{"formula": "HfZr2O6", "sg": "Immm", "xc": "r2SCANh", "atomic volume [Å³/atom]": 10.8}
{"formula": "ZnRb3P2H", "sg": "Cm", "xc": "r²SCAN", "atomic volume [Å³/atom]": 33.1}
{"formula": "ordered Na0.5Li0.5BaF3", "sg": "P4/mbm", "xc": "r²SCAN", "atomic volume [Å³/atom]": 13.9}
{"formula": "MoGaI2Br4", "sg": "Pmma", "xc": "r2SCAN+U+rVV10", "atomic volume [Å³/atom]": 32.2}
{"formula": "CsNi2F8", "sg": "P2/m", "xc": "r2SCAN+U", "atomic volume [Å³/atom]": 16.2}
{"formula": "In2MgTe4", "sg": "I-4", "xc": "r²SCAN", "atomic volume [Å³/atom]": 36.2}
{"formula": "PdK3P2I", "sg": "Cmmm", "xc": "r2SCAN+rVV10", "atomic volume [Å³/atom]": 29.9}
{"formula": "Li3Fe5O8", "sg": "P1", "xc": "r²SCAN", "atomic volume [Å³/atom]": 11.0}
{"formula": "TiBaN2", "sg": "I-42d", "xc": "r²SCAN", "atomic volume [Å³/atom]": 17.1}
{"formula": "PaXeF9", "sg": "P-1", "xc": "r2SCAN+D4", "atomic volume [Å³/atom]": 15.9}
{"formula": "Ru2Fe3Cs3O12", "sg": "P1", "xc": "r2SCAN+U", "atomic volume [Å³/atom]": 16.4}
{"formula": "NaMo2F7", "sg": "Fm-3m", "xc": "HSE06", "atomic volume [Å³/atom]": 13.5}
{"formula": "HoReB2", "sg": "Pnma", "xc": "PBE", "atomic volume [Å³/atom]": 12.6}
{"formula": "ScHfW6N2", "sg": "P4mm", "xc": "r²SCAN", "atomic volume [Å³/atom]": 14.3}
{"formula": "Cd2Ti4N3", "sg": "P-3m1", "xc": "r²SCAN", "atomic volume [Å³/atom]": 12.7}
{"formula": "CuMgAs", "sg": "Pnma", "xc": "HSEsol", "atomic volume [Å³/atom]": 16.0, "experiment": "CuMgAs (P4/nmm): volume 16.31 Å³/atom (diffraction)"}